[PBEsol] orthorhombic Al3GaSb2As2 [Cmm2]: harmonic mean of the directional hole effective masses = 0.163 m_e
[r2SCAN+rVV10] Ru2PtNi [P-6m2]: mean atomic volume = 13.3 Å3/atom
[SCAN] monoclinic Zr2CN [C2/c] (remark: doubtful: it includes the strain energy of another functional's geometry): formation energy per atom = -1.58 eV per atom
[SevenNet-l3i5 (machine-learned potential)] β-Cu2P2O7 [C2/m]: mean atomic volume = 11.6 Å3/atom [experiment: volume = 10.91 Å³/atom (diffraction)]
[SevenNet-l3i5+D3(BJ) (machine-learned potential)] tetragonal Cs2CaH2Cl2 [P4/mmm] (remark: without LO-TO splitting): maximum zone-center phonon frequency (no LO-TO splitting) = 740 1/cm
[SevenNet-0 (machine-learned potential)] monoclinic MgZn5O6 (magnesium zinc oxide) [Cm], biaxial ε_∥ = -3.6%, (001) plane: mean atomic volume = 11.9 Å3/atom
[PBEsol] TiNiP2S6 [C2] (remark: doubtful: it includes the strain energy of another functional's geometry): formation energy per atom = -0.54 eV per atom
[PET-OMat-S (machine-learned potential)] orthorhombic intermetallic TiMoAl4 [Amm2]: formation energy per atom = -0.30 eV per atom
[MACE-MPA-0 (machine-learned potential)] orthorhombic intermetallic Ag6AlSn [Pmm2]: mean atomic volume = 18.3 Å3/atom
[PBE] tetragonal NaLaZr2O6 (sodium lanthanum zirconium oxide) [I-42m], biaxial ε_∥ = -1.5%, (001) plane: mean atomic volume = 13.5 Å3/atom
[rev-vdW-DF2] trigonal WMo3S3Se5 [P3m1], biaxial ε_∥ = +1.6%, (0001) plane (remark: doubtful: the gap is so narrow that the bands may be inverted): electron effective mass m* = 0.74 m_e
[PBE] rhombohedral Fe2Co4InSi (iron cobalt indium silicide) [R-3m], biaxial ε_∥ = +1%, (0001) plane (remark: doubtful): near-Fermi-level density of states (DOS, window half-width ≈ 0.2 eV) = 0.443 states/eV per atom, spin polarization around the Fermi energy = -13.96 %